formula; symmetry; case; expt.; method; remark; result
gamma-MoC; P-6m2; -; -; PBE; -; volume per atom 10 Å³ per atom
Li2CoTiO4; #12; -; -; rigid-ion Morse (force field); -; volume per atom 9 Å³ per atom
Ho6Ni6P17; #217; -; -; PBE; -; a-axis length 9.906 angstrom
titanium dioxide (TiO2); #205; cell parameters taken from SnO2; unstrained TiO2 (rutile, P42/mnm): highest zone-centre phonon = 826 cm⁻¹ (Raman-active B2g mode); PBE; without LO-TO splitting; highest optical phonon frequency at Γ 508 cm⁻¹
LiLaBi2O7; #119; shear strain of +3.6% between the [100] and [001] directions; -; LDA; -; "average nearest-neighbor distance 2.116 angstrom; distance from lanthanum to the closest atom in its first coordination shell 2.577 angstrom; distance from La to its farthest first-shell neighbor 2.869 angstrom"
NiCr2O4; Fd-3m; -; NiCr2O4 (Fddd): ordered moment = 1.83 μB (for Ni, 2 K, neutron powder diffraction); r2SCAN; -; "DOS near E_F (about ±0.4 eV) 0.477 states/eV per atom; spin polarization near E_F 100 %; largest on-site spin moment 2.853 μB"
PbCdSSe; #25; -; -; AM05; doubtful: it includes the strain energy of another functional's geometry; formation energy per atom -0.5 eV atom⁻¹
ScGaAs2O8; P-4; -; -; HSE06; -; theoretical band gap 5.8 eV